Formula	Space group	experiment	Method	Result
niobium tin carbide MAX phase	-	-	PBEsol	electronic density of states near the Fermi level (within about 0.2 eV) 0.425 states/eV per atom
fluorite-type lanthanum dihydride	Fm-3m, #225	LaH2 (Fm-3m): plasma energy = 3.88 eV (film, ellipsometry)	LDA	electronic density of states near the Fermi level (within about 0.2 eV) 0.315 states/eV per atom; ⟨vF⟩ 5.109 10⁵ m/s; directionally averaged bare plasma frequency 3.989 eV; orientation-averaged ρλ product 16.53 10⁻¹⁶ Ω m²